## cubic perovskite AgF3Ni (No. 221)
r2SCAN meta-GGA results
net magnetization: 0.0 μB/atom

## Be2EuO7Si2 (No. 5)
r2SCAN meta-GGA results
volume per atom: 11 A^3/atom

## O6P2Pb (No. 2)
r2SCAN+rVV10 results
E_f: -2.2 eV/atom

## MnN2Th2 (No. 139)
r2SCAN+rVV10 results
net magnetization: 0.0 μB/atom

## GaHgI4 (No. 2)
optB86b-vdW results
calculated direct band gap: 1.74 eV

## FeGe3La (No. 107)
r2SCAN meta-GGA results
E_f: -0.4 eV/atom

## DyPo2 (No. 63)
r2SCAN meta-GGA results
remark: 4f moments left out
net magnetization: 0.0 μB/atom

## AgMg2 (No. 62)
DFT (PBE) results
net magnetization: 0.0 μB/atom

## LaO6Sr2Ta (No. 87)
r2SCAN meta-GGA results
volume per atom: 15 A^3/atom

## RbS (No. 189)
HSE06 hybrid DFT results
calculated direct band gap: 2.82 eV

## Sr2CoReO6 (I4/m)
r2SCAN meta-GGA results
volume per atom: 12 A^3/atom
observed: volume 12.30 Å³/atom (diffraction)

## Ti8Rh (R-3)
DFT (PBE) results
E_f: -0.2 eV/atom

## CeGe2Ni2 (No. 139)
DFT (PBEsol) results
PBEsol bandgap without the f bands for the valence state in the Hubbard-I approximation: 0.0 eV

## CsCl-type SrTe (Pm-3m)
r2SCAN+rVV10 results
E_f: -1.8 eV/atom

## Ba4Cu3O9Sn (No. 223)
a study of an altermagnet's splitting in HSE06 (with r2SCAN's k-mesh correction) results
remark: from a coarse k-mesh
average altermagnetic splitting ⟨ΔE⟩ from HSE06: 0.023 eV

## Ni3O6Rb (No. 63)
r2SCAN+rVV10 results
calculated energy gap: 0.5 eV

## Tl2PbMo2O8 (R-3m)
r2SCAN meta-GGA results
net magnetization: 0.0 μB/atom

## Ag5BiSe4 (No. 10)
HSE06 hybrid DFT results
calculated direct band gap: 0.53 eV

## BiCu2O10Sr4Tl (No. 139)
r2SCAN meta-GGA results
remark: the magnetic order is undecided
largest local moment: 0.22 μ_B
saturation magnetisation μ_0M_s: 0.04 T
abs(P(EF)): 42 %
min(E_non-FM) − EFM: 6 meV per magnetic atom

## hexagonal lithium antimonide
DFT (PBE) results
net magnetization: 0.0 μB/atom

## Au3Nb (No. 63)
r2SCAN meta-GGA results
net magnetization: 0.0 μB/atom

## MgRh6P4 (P-6m2)
DFT (PBE) results
ρ_calc: 8.27 g cm⁻³
energy relative to the most stable decomposition products: 16 meV per atom
cohesive energy Ec: 5.28 eV/atom
density of states at the Fermi level: 0.47 per eV per atom

## lithium cesium sulfate (CsLiSO4) (No. 216)
r2SCAN meta-GGA results
E_f: -2.0 eV/atom

## RbZn4TlSb4 (I4)
r2SCAN meta-GGA results
calculated energy gap: 0.0 eV

## O3Rb2Se (No. 164)
G0W0 with the Bethe-Salpeter equation (from r2SCAN) results
G0W0-BSE energy of the first direct exciton: 5.48 eV
calculated exciton binding energy included in the optical gap: 2.11 eV

## F8Mn3 (No. 5)
r2SCAN+U results
largest local moment: 4.17 μ_B
saturation magnetisation μ_0M_s: 0.95 T
min(E_non-FM) − EFM: 10.7 meV per magnetic atom

## AgO2Sr (No. 12)
r2SCAN meta-GGA results
E_f: -1.5 eV/atom

## FeIrNaO6Sr (No. 146)
PBE0 results
E_f: -1.6 eV/atom

## N2IO6Br (P1)
rev-vdW-DF2 results
volume per atom: 18 A^3/atom

## F6GaLiSn (No. 8)
r2SCAN meta-GGA results
net magnetization: 0.0 μB/atom

## cesium chromium trichloride (CsCrCl3) (No. 221)
r2SCAN+U+rVV10 results
volume per atom: 25 A^3/atom
observed: CsCrCl3 (P63mc): volume 28.38 Å³/atom (diffraction)

## cesium silver bismuth chloride double perovskite (No. 225)
HSE06 hybrid DFT results
calculated energy gap: 2.8 eV
observed: band gap 2.77 eV (double perovskite)